A Pb_Al center (site 2 of 4) in Ga2Al4AsSb5 [P3m1, trigonal] (1 out of 16) was studied in HSE (remark: doubtful), where its net spin magnetization integrated over the cell equals 0.000 μ_B and its largest atomic spin magnetic moment equals 0.000 μ_B.

The (001) surface of Sc3Hf2N4 [C2/m, monoclinic] (d_slab = 20.2 Å) was studied in r²SCAN, where its average nearest-neighbor distance equals 2.176 Å, its film thickness t from the outermost nuclear positions equals 18.60 Å and its smallest interatomic separation equals 2.048 Å.

A neutral V_Sr center (site 4 of 4) in Sr7In3O2 [P2/m, monoclinic] (24 atoms per supercell, pure elements as reference) was studied in r2SCAN+SOC, where its formation energy equals 1.31 eV.

Within HSE, a neutral V_Nb center (site 2 of 2) in TiNb [I4/mmm, tetragonal] (32-atom supercell) is found to have a near-Fermi-level density of states (DOS, window half-width ≈ 0.4 eV) of 1.154 states/eV per atom.

Within optB88-vdW, Sc3SnCN [P-3m1, trigonal] (remark: doubtful) is found to have a near-Fermi-level density of states (DOS, window half-width ≈ 0.4 eV) of 0.364 states/eV per atom.

Within HSEsol, a Ta_Hf center (site 1 of 2) in Hf2TiNbSi8 [Pm, monoclinic] (1 out of 4) is found to have a near-Fermi-level density of states (DOS, window half-width ≈ 0.4 eV) of 0.294 states/eV per atom.

Within r²SCAN, a Zn_Cu center in LaYAgCu [P4mm, tetragonal] (1 out of 8) is found to have a near-Fermi-level density of states (DOS, window half-width ≈ 0.4 eV) of 0.826 states/eV per atom.

Experiment gives LaLuO3 (Pnma) an optical gap of 5.6 eV (at an unstated temperature, on a single crystal). Within LDA, LaLuO3 [P3m1, trigonal] is found to have a computed minimum vertical band gap of 4.251 eV.

Ag substituting for Bi in Bi2Si3O9 [P63/m] (1 in 4) was studied in rev-vdW-DF2, where its net spin magnetization integrated over the cell equals 1.999 μ_B and its largest atomic spin magnetic moment equals 0.639 μ_B.

The (010) surface of Ag4SiSe4 [Cm, monoclinic] (d_slab = 13.2 Å) was studied in vdW-DF-cx (remark: doubtful: it includes the strain energy of another functional's geometry), where its surface energy per unit area equals 0.41 J m-2.

Within SevenNet-0 (machine-learned potential), a neutral V_Mg center in ordered CaMg1.5Zn0.5 [R-3m, rhombohedral] (24 atoms per supercell, pure elements as reference) is found to have a formation energy of 0.63 eV.

Within HSE, a (001) surface slab of Au3In (about 10 Å thick, with aluminum in place of the outermost indium) is found to have a computed band-gap energy of 0.00 eV.